{"formula": "tetragonal KNaPbN2", "sg": "P-4m2, No. 115", "xc": "rev-vdW-DF2", "remark": "doubtful", "average DOS within approximately ±0.2 eV of the Fermi level [states/eV per atom]": 0.162}
{"formula": "TiSiCSn", "sg": "Pmm2", "xc": "rSCAN", "average DOS within approximately ±0.2 eV of the Fermi level [states/eV per atom]": 0.418, "⟨v_F⟩ [10⁵ m/s]": 3.777, "spin polarisation of the electronic states near the Fermi level [%]": -34.44, "maximum site-projected spin moment [μ_B]": 1.052}
{"formula": "Ag", "sg": "Fm-3m", "xc": "DFT-PBEsol", "average DOS within approximately ±0.2 eV of the Fermi level [states/eV per atom]": 0.263, "⟨v_F⟩ [10⁵ m/s]": 14.16, "Hill shear modulus [GPa]": 35.66, "Young's modulus (Voigt–Reuss–Hill average) [GPa]": 97.33, "elastic tensor component C11 [GPa]": 145.0, "elastic tensor component C12 [GPa]": 107.0, "experimental value": "shear modulus 27 GPa (approximate), Young's modulus 78 GPa (approximate), C11 119 GPa (single crystal), C12 89.7 GPa (single crystal, 293 K, isothermal)"}
{"formula": "rhombohedral Hg2BiBr", "sg": "R-3m, No. 166", "case": "at 4 gigapascals", "xc": "DFT-PBE", "average DOS within approximately ±0.2 eV of the Fermi level [states/eV per atom]": 0.454, "⟨v_F⟩ [10⁵ m/s]": 6.447}
{"formula": "hexagonal WMoRu6", "sg": "P-6m2, No. 187", "case": "+1% isotropic strain within the (0001) plane", "xc": "DFT-PBE", "average DOS within approximately ±0.2 eV of the Fermi level [states/eV per atom]": 1.010}
{"formula": "orthorhombic AgCuAl", "sg": "Imm2, No. 44", "case": "at 3 gigapascals", "xc": "DFT-PBEsol", "average DOS within approximately ±0.2 eV of the Fermi level [states/eV per atom]": 0.220, "⟨v_F⟩ [10⁵ m/s]": 11.06}
{"formula": "tetragonal TlYSn2O6", "sg": "I-42m, No. 121", "xc": "DFT-PBEsol", "average DOS within approximately ±0.2 eV of the Fermi level [states/eV per atom]": 0.026}
{"formula": "monoclinic TaCu", "sg": "C2/m, No. 12", "case": "+1% isotropic strain within the (010) plane", "xc": "DFT-PBE", "average DOS within approximately ±0.2 eV of the Fermi level [states/eV per atom]": 0.745, "energy relative to the unstrained structure [meV/atom]": 1.926, "mean in-plane stress σ_∥ (positive = tensile) [GPa]": 1.948}
{"formula": "TaPtS3Se", "case": "two-dimensional crystal, under an in-plane biaxial strain of -1%", "xc": "DFT-PBEsol", "average DOS within approximately ±0.2 eV of the Fermi level [states/eV per atom]": 0.602, "energy relative to the unstrained structure [meV/atom]": 2.296, "average in-plane stress (tensile positive) [N/m]": -0.983}
{"formula": "orthorhombic W6Ag", "sg": "Fmmm, No. 69", "case": "+1.6% isotropic strain within the (100) plane", "xc": "DFT-PBE", "average DOS within approximately ±0.2 eV of the Fermi level [states/eV per atom]": 0.556, "mean in-plane stress σ_∥ (positive = tensile) [GPa]": 6.152}
{"formula": "monoclinic NiPt", "sg": "P2, No. 3", "xc": "LAK", "average DOS within approximately ±0.2 eV of the Fermi level [states/eV per atom]": 0.567, "spin polarisation of the electronic states near the Fermi level [%]": -31.53, "maximum site-projected spin moment [μ_B]": 1.140, "experimental value": "Ni0.5Pt0.5 (alloy, Fm-3m): ordered moment 0.28 μB (for Ni, magnetic diffuse neutron scattering)"}
{"formula": "rhombohedral NbO2", "sg": "R-3m, No. 166", "xc": "rev-vdW-DF2", "average DOS within approximately ±0.2 eV of the Fermi level [states/eV per atom]": 0.844, "⟨v_F⟩ [10⁵ m/s]": 2.710}
{"formula": "hexagonal IrCoGe", "sg": "P6_3/mmc, No. 194", "xc": "rSCAN", "average DOS within approximately ±0.2 eV of the Fermi level [states/eV per atom]": 0.646}
{"formula": "cubic Zr3Sn", "sg": "Fm-3m, No. 225", "case": "uniaxial strain ∥ [111]: +4.5%", "xc": "PBE+SOC", "average DOS within approximately ±0.2 eV of the Fermi level [states/eV per atom]": 1.467, "⟨v_F⟩ [10⁵ m/s]": 2.111}
{"formula": "monoclinic AgGaTe2", "sg": "C2/m, No. 12", "case": "at the lattice parameters of AuGaTe2", "xc": "DFT-PBE", "average DOS within approximately ±0.2 eV of the Fermi level [states/eV per atom]": 0.539, "⟨v_F⟩ [10⁵ m/s]": 6.602}
{"formula": "Ta2SiGe", "sg": "Pmmm", "case": "at 3 GPa", "xc": "rSCAN", "average DOS within approximately ±0.2 eV of the Fermi level [states/eV per atom]": 0.401, "⟨v_F⟩ [10⁵ m/s]": 8.248}
{"formula": "tetragonal TiCu", "sg": "P4/nmm, No. 129", "xc": "DFT (LDA)", "average DOS within approximately ±0.2 eV of the Fermi level [states/eV per atom]": 0.585, "⟨v_F⟩ [10⁵ m/s]": 3.961}
{"formula": "monoclinic CoBiTe", "sg": "P2/m, No. 10", "case": "uniaxial strain ∥ [100]: -1.2%", "xc": "DFT (LDA)", "average DOS within approximately ±0.2 eV of the Fermi level [states/eV per atom]": 0.553}
{"formula": "tetragonal Cu6InSn", "sg": "P4/mmm, No. 123", "case": "-0.5% isotropic strain within the (001) plane", "xc": "DFT-PBE", "average DOS within approximately ±0.2 eV of the Fermi level [states/eV per atom]": 0.302, "mean in-plane stress σ_∥ (positive = tensile) [GPa]": -0.757}
{"formula": "TaSe2", "case": "sheet, -2% biaxial strain in its plane", "xc": "DFT-PBEsol", "average DOS within approximately ±0.2 eV of the Fermi level [states/eV per atom]": 0.821, "energy relative to the unstrained structure [meV/atom]": 13.07, "average in-plane stress (tensile positive) [N/m]": -3.020}
{"formula": "trigonal AuBSe2", "sg": "P3m1, No. 156", "case": "-3% isotropic strain within the (0001) plane", "xc": "rSCAN", "average DOS within approximately ±0.2 eV of the Fermi level [states/eV per atom]": 0.213}
{"formula": "orthorhombic WMo", "sg": "Cmmm, No. 65", "case": "ε = +1.6% along [001], all other strain components zero", "xc": "TPSS", "average DOS within approximately ±0.2 eV of the Fermi level [states/eV per atom]": 0.543, "⟨v_F⟩ [10⁵ m/s]": 7.585}
{"formula": "L21 MnNi2Ge", "xc": "DFT-PBE", "average DOS within approximately ±0.2 eV of the Fermi level [states/eV per atom]": 0.674, "⟨v_F⟩ [10⁵ m/s]": 4.073, "spin polarisation of the electronic states near the Fermi level [%]": -24.31, "maximum site-projected spin moment [μ_B]": 3.421}
{"formula": "trigonal Mo2Pt3", "sg": "P-3m1, No. 164", "xc": "DFT-PBEsol", "average DOS within approximately ±0.2 eV of the Fermi level [states/eV per atom]": 1.264}
{"formula": "rhombohedral PbRuP2", "sg": "R3m, No. 160", "case": "at 2 gigapascals", "xc": "revTPSS", "average DOS within approximately ±0.2 eV of the Fermi level [states/eV per atom]": 0.627, "⟨v_F⟩ [10⁵ m/s]": 4.740}
{"formula": "monoclinic SnSi4C2Ge3", "sg": "Cm, No. 8", "case": "+1% isotropic strain within the (001) plane", "xc": "DFT-r2SCAN", "average DOS within approximately ±0.2 eV of the Fermi level [states/eV per atom]": 0.035, "energy relative to the unstrained structure [meV/atom]": 2.411, "mean in-plane stress σ_∥ (positive = tensile) [GPa]": 2.183}
{"formula": "monoclinic CoNiGeSi", "sg": "Pm, No. 6", "xc": "DFT-PBE", "average DOS within approximately ±0.2 eV of the Fermi level [states/eV per atom]": 0.413}
{"formula": "hexagonal ScZn3C2", "sg": "P6/mmm, No. 191", "case": "at the lattice parameters of LaZn3C2", "xc": "r2SCAN+rVV10", "remark": "doubtful", "average DOS within approximately ±0.2 eV of the Fermi level [states/eV per atom]": 0.391}
{"formula": "Cu2Au2O5", "sg": "P-3m1", "xc": "PBE+D3(BJ)", "average DOS within approximately ±0.2 eV of the Fermi level [states/eV per atom]": 0.758}
{"formula": "orthorhombic Fe5Co3PtNi", "sg": "Amm2, No. 38", "case": "+1% isotropic strain within the (001) plane", "xc": "DFT-PBE", "average DOS within approximately ±0.2 eV of the Fermi level [states/eV per atom]": 0.934, "spin polarisation of the electronic states near the Fermi level [%]": -54.73, "maximum site-projected spin moment [μ_B]": 2.747}
{"formula": "KPd2As2", "sg": "P4/mmm", "xc": "PBE+U", "average DOS within approximately ±0.2 eV of the Fermi level [states/eV per atom]": 0.631}
{"formula": "orthorhombic PbSiC2", "sg": "Pmm2, No. 25", "xc": "rev-vdW-DF2", "average DOS within approximately ±0.2 eV of the Fermi level [states/eV per atom]": 0.306, "⟨v_F⟩ [10⁵ m/s]": 7.940}